First-principles data

Q: What does r2SCAN meta-GGA give for trigonal MoO6RbTe [#149] (uniaxial strain ∥ [0001]: -1%)?
A: The length of lattice vector a is 5.334 Å, the c-axis lattice parameter is 6.120 Å, the density is 4.461 g/cc, the mean nearest-neighbor separation is 2.060 Å, the shortest O–X distance (X in the first shell) is 1.948 Å and the distance from O to its farthest first-shell neighbor is 1.977 Å.

Task: estimate the r2SCAN meta-GGA result for cubic BaO3Sn [#221].
Answer: length of lattice vector a 4.136 Å, density 7.137 g/cc, mean nearest-neighbor separation 2.239 Å and average distance between Sn and its 6 nearest neighbours 2.068 Å
As measured, it has a = 4.12 Å (perovskite) and a density of 7.23 g/cm³ (cubic perovskite, calculated from measured lattice constant).

Task: estimate the r2SCAN meta-GGA result for tetragonal BPt [#139].
Answer: length of lattice vector a 3.817 Å, c-axis lattice parameter 7.508 Å, density 12.50 g/cc and mean nearest-neighbor separation 1.937 Å
As measured, BPt (P63/mmc) has a density of 17.253 g/cm³ (X-ray).

Task: estimate the r2SCAN meta-GGA result for B19 PdTi (+2.4% (100) biaxial strain).
Answer: length of lattice vector a 4.457 Å, b 2.845 Å, c-axis lattice parameter 4.992 Å, density 8.095 g/cc, mean nearest-neighbor separation 2.699 Å and shortest Pd–X distance (X in the first shell) 2.699 Å
Experimentally, PdTi (Pmma) has a = 4.55 Å (powder, X-ray diffraction, on the paper's own axes).